Calculated properties

hybrid DFT (HSE06) gives orthorhombic Ag2AsOF5 (Imm2) a calculated width of the largest electronic gap close to EF of 3.387 eV and a calculated energy separation between the highest filled and lowest empty states of 3.387 eV.
DFT (LDA) gives a vanadium atom occupying an aluminum lattice site in chalcopyrite AgAlS2 (1 in 8) (remark: doubtful) a calculated width of the largest electronic gap close to EF of 0.786 eV. In experiments on undoped AgAlS2 (I-42d), the band gap is 3.13 eV (single crystal, room-temperature gap).
DFT-PBEsol gives tetragonal Rb2SrCdAs2 (P-4m2) a calculated width of the largest electronic gap close to EF of 0.526 eV and a calculated energy separation between the highest filled and lowest empty states of 0.526 eV.
GFN1-xTB (tight binding) gives a lead atom occupying a silicon lattice site in 2H-SiC (P63mc) (4.17% Pb) a calculated width of the largest electronic gap close to EF of 2.753 eV and a calculated energy separation between the highest filled and lowest empty states of 2.753 eV. Experiment gives undoped SiC (2H, P63mc) a band gap of 3.2 eV.
hybrid DFT (HSE06) predicts that tetragonal RbNiC2N2Cl (I4/mmm) has a calculated width of the largest electronic gap close to EF of 3.947 eV, a calculated energy separation between the highest filled and lowest empty states of 3.947 eV and a largest on-site spin moment of 1.728 μ_B.
hybrid DFT (HSE06) predicts that an oxygen atom occupying a chlorine lattice site (next to 1 Mn) in tetragonal Rb2MnCl4 (I4/mmm) (1 in 16) has a calculated width of the largest electronic gap close to EF of 3.084 eV, a calculated energy separation between the highest filled and lowest empty states of 3.084 eV, a total spin magnetic moment of the cell of 1 μ_B and a largest on-site spin moment of 4.587 μ_B.
HSE03 gives orthorhombic Cd7S3Se2Te2 (Imm2) a calculated width of the largest electronic gap close to EF of 1.080 eV and a calculated energy separation between the highest filled and lowest empty states of 1.080 eV.
AM05 gives Co substituting for Li (site 1 of 3) in Li7TaO6 (R3) (1 in 14) a calculated width of the largest electronic gap close to EF of 2.014 eV and a calculated energy separation between the highest filled and lowest empty states of 1.075 eV.
hybrid DFT (HSE06) predicts that a strontium atom occupying a barium lattice site (site 1 of 3) in orthorhombic Ba5In4S7Te4 (Imm2) (20% Sr) has a calculated width of the largest electronic gap close to EF of 2.114 eV and a calculated energy separation between the highest filled and lowest empty states of 2.114 eV. In experiments on undoped Ba5In4S7Te4 (Imm2), the band gap is 2.13 eV (optical absorption edge).
DFT (r2SCAN) gives a cadmium atom occupying a zinc lattice site in triclinic ZnIn3AsTe4 (P1) (1 in 4) a calculated width of the largest electronic gap close to EF of 1.086 eV and a calculated energy separation between the highest filled and lowest empty states of 1.086 eV.
DD-RSH-CAM predicts that trigonal Zr2Sn2S3Se5 (P3m1) has a calculated width of the largest electronic gap close to EF of 1.199 eV and a calculated energy separation between the highest filled and lowest empty states of 1.199 eV.
hybrid DFT (HSE06) gives a neutral Cs interstitial in Cs3CdCl5 (I4/mcm) (36-atom cell) a calculated width of the largest electronic gap close to EF of 3.018 eV, a calculated energy separation between the highest filled and lowest empty states of 1.237 eV, a total spin magnetic moment of the cell of 1 μ_B and a largest on-site spin moment of 0.158 μ_B.
DFT-PBEsol gives a chlorine atom occupying a sulfur lattice site in orthorhombic LaSO (Cmce) (12.5% Cl) (remark: doubtful) a calculated width of the largest electronic gap close to EF of 0.790 eV. Experiment gives undoped LaSO (Cmce) a band gap of 2.56 eV (powder, diffuse reflectance).
hybrid DFT (HSE06) predicts that Pb substituting for Al (site 1 of 2) in In4Al2P5As (Pmm2) (1 in 4) (remark: doubtful) has a calculated width of the largest electronic gap close to EF of 0.449 eV, a total spin magnetic moment of the cell of 0.000 μ_B and a largest on-site spin moment of 0.000 μ_B.
DFT-PBEsol gives AcOH (R-3m) a calculated width of the largest electronic gap close to EF of 3.095 eV and a calculated energy separation between the highest filled and lowest empty states of 3.095 eV.
TASK predicts that orthorhombic MgCu2SiS4 (Pmn21) has a calculated width of the largest electronic gap close to EF of 3.006 eV and a calculated energy separation between the highest filled and lowest empty states of 3.006 eV. Experiment gives it a band gap of 3.2 eV (orthorhombic).